Computed values

Task: estimate the LMBJ result for LiLa2FeO6 (R-3, no. 148) (remark: not the ground state).
Answer: largest spin moment on one atom 2.416 μB

Q: What does r2SCAN give for a neutral Ti vacancy (6-fold site) in BaTi2AlO6 (Cm) (30-atom cell) (remark: doubtful: the cell, or its vacuum, may be too small for this result)?
A: The largest spin moment on one atom is 0.465 μB.

Q: What does r2SCAN+rVV10 give for the (110) Fe2Nb2O7 surface (C2/m, no. 12) (10.0-Å-thick slab)?
A: The largest spin moment on one atom is 3.521 μB.

Q: What does r2SCAN+D3(BJ)-ATM give for Cs2OsCl5Br (I4mm)?
A: The largest spin moment on one atom is 1.313 μB.

Task: estimate the r2SCAN+rVV10 result for FrRbMnF5 (Pmmm, no. 47).
Answer: largest spin moment on one atom 3.405 μB

Q: What does PBEsol give for the (11-20) FrCrSe2 surface (R-3m, no. 166) (7.7-Å-thick slab)?
A: The largest spin moment on one atom is 3.072 μB.

Task: estimate the PBEsol result for molybdenum dioxide (Fm-3m, no. 225).
Answer: largest spin moment on one atom 1.401 μB

Task: estimate the r2SCAN result for trirutile Cr2WO6 (remark: not the ground state).
Answer: largest spin moment on one atom 2.540 μB
As measured, Cr2WO6 (P42/mnm) has an ordered moment of 2.1 μB (tetragonal, for Cr, neutron diffraction).

Q: What does PBEsol give for the (100) perovskite gadolinium nickelate surface (Pnma, no. 62) (5.5-Å-thick slab)?
A: The largest spin moment on one atom is 6.839 μB.

Task: estimate the r2SCAN result for a Br dopant on an O site (2-fold site) in YC3O6H3 (R3m, no. 160) (substitution level 1/12) (remark: doubtful).
Answer: largest spin moment on one atom 0.189 μB

Q: What does HSE06 give for clinopyroxene SrCoGe2O6?
A: The largest spin moment on one atom is 2.719 μB.

Task: estimate the TASK result for LiSr2Fe2N3 (C2/c, no. 15).
Answer: largest spin moment on one atom 3.061 μB

Q: What does r2SCAN give for the (311) surface of CmO2 (Fm-3m) (9.7 Å film)?
A: The largest spin moment on one atom is 6.034 μB.

Task: estimate the sX-LDA result for the (001) potassium tetrafluoronickelate surface (I4/mmm, no. 139) (13.0-Å-thick slab) (remark: not the ground state).
Answer: largest spin moment on one atom 1.858 μB

Task: estimate the r2SCAN+D3(BJ) result for Ba2ScRuO6 (Fm-3m, no. 225) (remark: not the ground state).
Answer: largest spin moment on one atom 1.736 μB
Experiment gives it an ordered moment of 2.04 μB (for Ru, 3 K, neutron powder diffraction).

Q: What does r2SCAN+rVV10 give for SrNi4O8 (R-3m, no. 166)?
A: The largest spin moment on one atom is 1.685 μB.